DFT results

With r²SCAN+D4, we obtain for cubic LaH2 a mean atomic volume of 14.9 Å³ per atom. Experimentally, it has a volume of 15.00 Å³/atom (diffraction).
Calculations on cerussite (PbCO3) (space group No. 62) with SCAN yield a length of lattice vector a of 6.076 Å, a b-axis lattice constant of 5.179 Å and a length of lattice vector c of 8.497 Å. Measurements on it find a = 5.182, b = 8.495, c = 6.144 Å (aragonite type, single crystal, 300 K, Pmcn setting, single-crystal XRD, on the paper's own axes).
Calculations on zinc-blende ZnS (space group F-43m) with r²SCAN0 yield a length of lattice vector a of 5.393 Å. As measured, it has a = 5.41 Å (quoted from Landolt-Börnstein).
Calculations on kesterite Cu2ZnGeS4 (space group I-4) with r2SCAN meta-GGA yield a theoretical smallest valence-to-conduction band separation at the same k-point of 0.98 eV. When Cu2ZnGeS4 (I-4) is measured, the band gap is 2.25 eV (single crystal, spectroscopic ellipsometry at room temperature).
With B3LYP, we obtain for PdSe (space group No. 135) a length of lattice vector a of 11.867 Å and a length of lattice vector c of 7.205 Å. Experimentally, it has a = 11.565, c = 6.998 Å (153 K, diffraction).
With HSE06 hybrid DFT, we obtain for Na2Mg(CO3)2 (space group R-3) an orientation-averaged shear modulus G of 38.3 GPa, a tensile modulus (isotropic) of 96.8 GPa, a Poisson's ratio (polycrystalline average) of 0.265, a c11 of 177 GPa, a c12 of 46.3 GPa and a c13 of 26.4 GPa.
Calculations on red bronze KMo3O9 (space group No. 12) (on the r2SCAN structure) with G0W0@r²SCAN yield a theoretical smallest valence-to-conduction band separation at the same k-point of 1.42 eV.
Calculations on γ-Ni2SiO4 with optB88-vdW yield a length of lattice vector a of 8.100 Å. Experimentally, it has a = 8.044 Å (spinel, single crystal, single-crystal X-ray diffraction).
Calculations on W18O49 (space group No. 10) with DFT (PBE) yield a length of lattice vector a of 14.177 Å, a b-axis lattice constant of 3.813 Å, a length of lattice vector c of 17.864 Å and a lattice parameter β of 110.63 degrees. As measured, it has a = 18.329, b = 3.784, c = 14.037 Å (polycrystal, powder X-ray diffraction, on the paper's own axes).
Calculations on HfAg (space group No. 129) with HSE06+D3 yield an E_f of -0.13 eV/atom.
Calculations on orthorhombic PtSi (space group Pnma) with AM05 yield an E_f of -0.75 eV/atom. Measurements on it find a formation enthalpy of -120 kJ/mol, or -0.62 eV/atom (298.15 K).
With HSE06 hybrid DFT, we obtain for zinc blende BP a mean atomic volume of 11.6 Å³ per atom. Measurements on BP (F-43m) find a volume of 11.77 Å³/atom (diffraction).